| Crystal | Symmetry | Case | Theory | Calculated VBM–CBM gap [eV] | experiment |
|---|---|---|---|---|---|
| orthorhombic ordered Na0.5Li0.5TaO3 | No. 38 | - | PBEsol | 2.53 | - |
| rhombohedral ordered Ge0.7Si0.3 | No. 160 | under biaxial strain of +1.5% in the (0001) plane | HSE06 | 0.76 | - |
| hexagonal HfFeGe | No. 189 | under biaxial strain of -2% in the (10-10) plane | rev-vdW-DF2 | 0.00 | - |
| monoclinic Sc2AlGaSiO8 | No. 8 | +2% biaxial (010) strain at constant perpendicular cell length | LDA | 3.26 | - |
| PbSb2O6-type SrSb2O6 | P-31m | -3.6% biaxial strain in the (0001) plane | RPBE+D3 | 3.54 | unstrained SrSb2O6 (P-31m): band gap = 5.0 eV (powder, optical) |
| Zn2SSe | P3m1 | P3m1 order with 12% unlike pairs | PBE0@PBE | 3.01 | - |
| tetragonal CsScBr2Cl | No. 123 | - | RPBE | 0.00 | - |
| orthorhombic Sr3ZrTi2O9 | No. 65 | - | TPSS | 2.37 | - |
| tetragonal ordered Ga0.75In0.125Al0.125N | No. 111 | under biaxial strain of +0.5% in the (001) plane | HSE06@PBE | 2.76 | - |
| LaOBiS2 | - | two-dimensional crystal, +1% equibiaxial in-plane strain | PW91 | 0.94 | - |
| tetragonal SrPI | No. 107 | - | revPBE+D3(BJ) | 0.00 | - |
| Sc2InAlO6 | R3 | at 2 GPa | HSE03 | 5.36 | - |